Simulation summary

Compound, Symmetry, Case, experiment, Theory, Atomic volume [Å3/atom]
In3AgZr4, "I4/mmm, tetragonal", -, -, r²SCAN, 21.4
Mn5Si3-type Zr5Si3, P63/mcm, -, volume 18.71 Å³/atom (diffraction), r²SCAN, 19.3
cobalt sulfoantimonide (CoSbS), "Pbca, orthorhombic", -, volume 16.90 Å³/atom (diffraction), r2SCAN+rVV10, 16.6
Sr2Mn2O5, Pbam, -, volume 12.58 Å³/atom (diffraction), r²SCAN, 12.5
Li2NiIn8, P4/mmm, -, -, r²SCAN, 21.8
K2Zn2Se3, C2/c, -, -, r2SCAN+rVV10, 26.3
HgSc3O, "Pm-3m, cubic", -, -, r²SCAN, 17.0
Al2Fe3Si4, "Cmcm, orthorhombic", -, "volume 12.81 Å³/atom (293 K, diffraction)", r2SCANh, 12.0
Sr2Ag16Hg, R3m, -, -, r²SCAN, 20.3
SnLaCa2N, "P4/mmm, tetragonal", -, -, r2SCAN+rVV10, 24.2
Sn2Al3Fe3, "P-1, triclinic", -, -, r²SCAN, 15.6
PtBa3O4, "P4/mbm, tetragonal", -, -, r2SCAN+rVV10, 18.7
Ba2SrV2O8, R-3m, -, -, r²SCAN, 15.4
Zr7Al3C9, P63/mmc, no spin, -, r²SCAN, 12.6
La2OBr2, P-3m1, -, -, r2SCAN+rVV10, 25.7
MoLuO4, "C2/c, monoclinic", -, -, r2SCAN+rVV10, 11.6
K2GeAs2, "Ibam, orthorhombic", -, volume 30.58 Å³/atom (diffraction), r²SCAN, 30.9
Bi2SrTe4, "R-3m, rhombohedral", -, -, r²SCAN, 37.0
Ca3Ga3N5, P-1, -, -, r2SCAN+rVV10, 13.7
Ga7Ni3, "Im-3m, cubic", -, -, r²SCAN, 14.6
scandium disilicide (ScSi2), "Cmcm, orthorhombic", -, ScSi2 (P6/mmm): volume 15.02 Å³/atom (diffraction), r²SCAN, 16.8
Tl2Pd, "I4/mcm, tetragonal", -, volume 21.58 Å³/atom (diffraction), r²SCAN, 22.6
O3-ScNaO2, -, -, volume 11.77 Å³/atom (diffraction), r2SCAN+rVV10, 11.5
In2ZnCu2S5, "C2221, orthorhombic", -, -, r2SCAN+rVV10, 20.6